Computed values

crystal & symmetry & system & theory & result & experiment \\
\hline
tetragonal AgGd$_{2}$Zn & P4/mmm, tetragonal & (110) surface, 10.1 Å thick & CHGNet 0.3.0 (machine-learned potential) & surface energy 0.54 J/m2 & - \\
orthorhombic GeSc$_{4}$Te$_{3}$ & Cmmm, orthorhombic & $\mathrm{I_{Te}}$ (site 2 of 2), 1-in-12 replacement & r2SCAN-L & density of states within about 0.4 eV of the Fermi level 0.561 states/eV per atom & - \\
tetragonal Ba$_{4}$PSn & P4/mmm, tetragonal & (101) surface, 18.2 Å thick & GGA-PBEsol & density of states within about 0.2 eV of the Fermi level 0.685 states/eV per atom & - \\
VWRu & P4/nmm & (100) surface, 4.5 Å film & GGA-PBEsol & net moment 0.10 μB/atom & - \\
Ir$_{2}$MnTe$_{6}$ & - & thin film exposing the (010) face, approximately 8 Å thick, indexed in the ordered unit cell, with Nb on the outermost Ir sites & GGA-PBEsol & work function 4.61 eV & - \\
orthorhombic Ni$_{3}$RhSi$_{2}$ & Pmc2$_{1}$, orthorhombic & - & GGA-PBEsol & elastic Debye temperature 457.3 K & - \\
2H-tungsten disulfide & - & - & rVV10 & bulk modulus 60 GPa & bulk modulus 61 GPa \\
hexagonal titanium ditelluride & P6$_{3}$mc, hexagonal & $\mathrm{As_{Te}}$ (site 1 of 2), 1-in-16 replacement & rev-vdW-DF2 & density of states within about 0.4 eV of the Fermi level 0.485 states/eV per atom & - \\
orthorhombic Al$_{2}$AuCa & Cmcm, orthorhombic & (001) surface, 10.5 Å thick & r²SCAN & density of states within about 0.2 eV of the Fermi level 0.480 states/eV per atom & - \\
diamond cubic tin & - & $\mathrm{Ir_{Sn}}$, 1-in-32 replacement & HSE & density of states within about 0.4 eV of the Fermi level 0.172 states/eV per atom & - \\
trigonal Cd$_{4}$Hg$_{2}$S$_{5}$Se & P3m1, trigonal & $\mathrm{Al_{Hg}}$ (next to 1 S and 3 Se), 1-in-6 replacement & r²SCAN & substitution energy -1.42 eV & - \\
rhombohedral Ca$_{4}$IrO$_{6}$ & R-3c, rhombohedral & - & N12-SX & calculated widest gap near the Fermi level 2.861 eV; calculated gap between filled and empty levels 0.958 eV; largest spin moment on one atom 0.704 μB & ordered moment 0.42 μB (for Ir, 4 K, neutron powder diffraction) \\